DFT results

formula	symmetry	system	theory	remark	result	measured
Heusler Fe2MnSi	-	Li atom occupying a Fe lattice site (LiFe), sublattice concentration 1/16	PET-OMat-S (machine-learned potential)	-	substitution energy 0.73 eV	-
monoclinic Sc3Te2S2(010)	C2/m	9.4 Å thick film	r2SCAN meta-GGA	-	mean density of states in a window of roughly ±0.2 eV centred on E_F 0.412 states/eV per atom	-
tetragonal Cu6NiRh	P4/mmm	Fe atom occupying a Cu lattice site (FeCu) (next to 8 Cu and 4 Rh), sublattice concentration 1/24	r2SCAN meta-GGA	-	substitution energy -0.46 eV	-
tetragonal PdRhTi4	P4/mmm	-	r2SCAN meta-GGA	-	average volume per atom 15.6 Å³/atom	-
rhombohedral Ge7C	R3m	with -1.6% equibiaxial strain applied parallel to (111)	DFT (PBEsol)	-	mean density of states in a window of roughly ±0.4 eV centred on E_F 0.121 states/eV per atom	-
hexagonal Ga3AuLa3Ge2(10-10)	P-62m	18.9 Å thick film	r2SCAN+D3(BJ)-ATM+SOC	doubtful: it includes the strain energy of another functional's geometry	surface energy σ 0.92 J m⁻²	-
triclinic NbS3	-	2D slab, 2-layer	r2SCAN+D3(BJ)	-	ionization energy 5.02 eV	-
SrTa4O11	P6322	-	mBEEF	-	calculated widest band gap in the vicinity of the Fermi level 3.908 eV; calculated energy gap between occupied and unoccupied states 3.908 eV	-
rhombohedral Y8Si3Te3Se	R-3m	neutral missing Y atom (VY) (6-fold site), periodic cell with 30 atoms	r2SCAN meta-GGA	-	mean density of states in a window of roughly ±0.4 eV centred on E_F 0.410 states/eV per atom	-
trigonal Ag3Co4Ir	P3m1	-	SevenNet-l3i5 (machine-learned potential)	-	formation energy from the elements 0.16 eV per atom	-
monoclinic Nb2Ta2Ti(110)	C2/m	8.7 Å thick film	HSE06 hybrid DFT	-	mean density of states in a window of roughly ±0.2 eV centred on E_F 0.922 states/eV per atom	-
Sn2Co	-	slab model of the (100) surface, ≈13 Å thick, Sn → Sc substitution at the outermost Sn sites	HSE06 hybrid DFT	-	mean density of states in a window of roughly ±0.2 eV centred on E_F 0.446 states/eV per atom	-
stannite SnCdCu2Se4	I-42m	Na atom occupying a Sn lattice site (NaSn), sublattice concentration 1/4	DFT (PBEsol)	-	substitution energy 0.83 eV	-
hexagonal Ni2BaSi(11-20)	P63/mmc	10.0 Å thick film	DFT (PBEsol)	doubtful	mean density of states in a window of roughly ±0.2 eV centred on E_F 0.755 states/eV per atom	-
Sr2InSbO6	C2/m	-	HSE06 hybrid DFT	-	calculated widest band gap in the vicinity of the Fermi level 3.502 eV; calculated energy gap between occupied and unoccupied states 3.502 eV	Sr2InSbO6 (P21/c): band gap 4.2 eV (powder, diffuse reflectance)
hexagonal Re2Hf	P63/mmc	-	r2SCAN meta-GGA	-	formation energy from the elements -0.46 eV per atom	-
α-Fe	-	-	PBEsol+DMFT	-	largest screened d-shell local moment in the paramagnetic phase 1.923 Bohr magnetons; largest instantaneous d-electron local moment 2.429 Bohr magnetons	-
tetragonal ScMg4Ca3(110)	P4/mmm	13.4 Å thick film	PET-OMAD-S (machine-learned potential)	-	surface energy σ 0.61 J m⁻²	-
tetragonal AuPd3Fe2(110)	P4/mmm	5.8 Å thick film	r2SCAN meta-GGA	-	net magnetic moment μ 1.28 μB per atom	-
monoclinic TiLu2MgO6(010)	P21/c	5.5 Å thick film	HSE06 hybrid DFT	-	mean nearest-neighbor separation 1.944 Å; film thickness measured between the outermost atomic centers 4.872 Å; closest atom–atom distance 1.805 Å	-
tetragonal Bi2Mn2Ba(100)	I4/mmm	6.8 Å thick film	HSE06 hybrid DFT	not the ground state; doubtful	spin polarization near E_F 20.49 %	-
M-YTaO4	C2/c	V substituting for Ta, 1 in 4	DFT (PBEsol)	-	calculated widest band gap in the vicinity of the Fermi level 2.591 eV; calculated energy gap between occupied and unoccupied states 2.591 eV	undoped YTaO4 (C2/c): optical gap 5.0 eV (single crystal, absorption edge from Tauc plots of polarized transmittance)
orthorhombic Ni5B3	Fmmm	Au atom occupying a Ni lattice site (AuNi) (4-fold site), sublattice concentration 1/20	DFT (PBEsol)	-	substitution energy 2.83 eV	-
BeOsSi	I4mm	(110) surface, 10.5 Å film	SG4	-	vacuum work function 4.57 eV	-